Simulation summary

| Formula | Symmetry | Case | Theory | Remark | Result | observed |
|---|---|---|---|---|---|---|
| Ca3 Mg1 O4 | Cmmm | uniaxial [001] strain of -0.8% | r²SCAN+D3(BJ) | - | strain energy per atom 0.516 meV atom⁻¹; uniaxial tensile stress (negative in compression) -1.654 GPa | - |
| Bi5 Ga5 In1 P1 | Pmm2 | - | DFT-PBEsol | - | formation energy 0.04 eV/atom | - |
| Co1 Fe1 Mn1 Sn1 | Pmmm | in the unit cell of MnCoRuSn | OFR2 | - | density of states N(E) averaged over approximately E_F ± 0.2 eV 0.968 states/eV per atom; mean Fermi velocity ⟨v_F⟩ 2.321 10⁵ m/s; DOS spin polarization near E_F -28.09 %; maximum atom-resolved spin moment 3.245 μ_B | - |
| Cs1 F6 Fr1 Pb2 | Fm-3m | - | DFT (r2SCAN) | - | electron effective mass 0.43 m_e | - |
| monoclinic wolframite ScNbO4 | - | - | DFT (LDA) | - | volume 11.1 Å³/atom | - |
| BaPdZnAl | R3m | - | rev-vdW-DF2 | - | density of states N(E) averaged over approximately E_F ± 0.2 eV 0.767 states/eV per atom; mean Fermi velocity ⟨v_F⟩ 4.782 10⁵ m/s | - |
| MgSbO2F | P21/m | +1% uniaxial strain along [001] | BEEF-vdW | - | calculated bandgap 3.65 eV | - |
| F6 Li1 Tl1 Zr1 | P312 | - | PET-OMat-S (machine-learned potential) | - | bulk modulus 25 GPa | - |
| rock-salt CaO | Fm-3m | - | B3LYP | - | calculated direct gap E_g,dir 6.060 eV | smallest direct gap 6.88 eV (NaCl structure, 2 K, at X) |
| GeO2 | C2221 | - | WC | - | calculated direct gap E_g,dir 3.464 eV | GeO2 (rutile, P42/mnm): band gap 4.68 eV |
| Bi1 Nb1 Ti1 V1 | I4/mmm | biaxial ε_∥ = +1%, (100) plane | HISS | - | volume 17.9 Å³/atom | - |
| Cd1 I4 Ta1 | C2/m | - | r²SCAN+D3(BJ) | doubtful: the cells may be in different spin or electronic states, so their differences needn't come from the stated change | lowest Γ-point phonon frequency excluding acoustic modes (imaginary reported as negative) 44.68 cm-1 | - |
| Co5 Ta1 | Cmmm | in the unit cell of TaRh5 | optB88-vdW | - | magnetic moment 0.99 μB/atom | - |
| Al4P2AsSb | P-4m2 | - | PET-OMat-S (machine-learned potential) | - | VRH shear modulus G 37.70 GPa; Young's modulus E in the Hill approximation 95.46 GPa; elastic tensor component C11 125.9 GPa; elastic tensor component C12 26.80 GPa; elastic tensor component C13 50.97 GPa; elastic tensor component C33 102.9 GPa | - |
| Pt1 S6 W1 Zr1 | P3m1 | - | r²SCAN+rVV10 | - | volume 19.9 Å³/atom | - |
| 2H-NbS2 | P63/mmc | - | rev-vdW-DF2 | - | lowest Γ-point phonon frequency excluding acoustic modes (imaginary reported as negative) 30.87 cm-1 | - |
| Au4Al2Sn3BiSb2 | I-42m | - | DFT (r2SCAN) | - | lowest Γ-point phonon frequency excluding acoustic modes (imaginary reported as negative) 33.31 cm-1 | - |
| O2 Si1 | I-42d | uniaxial [110] strain of +3% | hybrid DFT (HSE06) | - | calculated direct gap E_g,dir 7.447 eV | unstrained O2 Si1 (P42/mnm): optical gap 8.75 eV (single crystal, 290 K, optical absorption threshold) |
| Ge1 Ni1 Zn1 | Imma | - | hybrid DFT (HSE06) | - | formation energy -0.12 eV/atom | - |
| Ni1 Pd1 V4 | Cmmm | - | SevenNet-l3i5 (machine-learned potential) | - | volume 13.3 Å³/atom | - |
| Ba2 Bi1 O6 Os1 | R-3 | uniaxial [1-100] strain of +1.5% | B3LYP | not the ground state | calculated bandgap 2.28 eV | - |
| Al2 Sc1 | P6/mmm | - | RPA@r²SCAN | - | formation energy -0.48 eV/atom | Al2 Sc1 (Fd-3m): formation enthalpy -141.6 kJ/mol (reaction calorimetry) |
| Ba1 S2 Sn1 | Pm | - | PBEsol+D3 | - | formation energy -1.59 eV/atom | - |
| As1 Ge2 Ti3 Zr3 | P-62m | - | r²SCAN-L | - | density of states N(E) averaged over approximately E_F ± 0.2 eV 0.381 states/eV per atom | - |
| Au1 H5 Na2 | I4mm | - | PET-OMAD-S (machine-learned potential) | - | volume 12.2 Å³/atom | - |
| Ba3Lu4O9 | R3 | - | DFT-PBEsol | - | volume 15.9 Å³/atom | volume 16.24 Å³/atom (diffraction) |
| Ag1 K1 O4 Zn3 | Cm | - | DFT (r2SCAN) | - | volumetric mass density 5.580 g/cm3; mean distance to the closest neighbouring atom 2.050 Å; a-axis length 11.91 Å; lattice constant b 3.296 Å; c lattice constant 8.448 Å; interaxial angle β in the conventional cell 133.1 ° | - |
| In4AlP5 | I-4m2 | - | DFT-PBEsol | - | polycrystalline shear wave velocity 2.812 km s⁻¹; θ_D from elastic constants 322.4 K | - |
| Al2 As4 B1 In1 | Amm2 | - | PET-MAD-S 1.6 (machine-learned potential) | - | lowest Γ-point phonon frequency excluding acoustic modes (imaginary reported as negative) 48.83 cm-1; direction-averaged lattice contribution to the thermal conductivity at 300 K 15.86 W/(m·K); isotopically pure lattice thermal conductivity κ_pure at 300 K, averaged over x, y and z 15.93 W/(m·K) | - |
| CsRbS | R-3m | - | DFT (r2SCAN) | - | volume 42.3 Å³/atom | - |
| Li1 O2 V1 | P63/mmc | - | DFT-PBEsol | - | calculated bandgap 1.03 eV | - |
| Cs2 F4 Nb1 | I4/mmm | - | hybrid DFT (HSE06) | doubtful: this method may have relaxed the cell to another structure than the given one | maximum zone-centre phonon frequency ω_max of the modelled cell 401.2 cm-1 | - |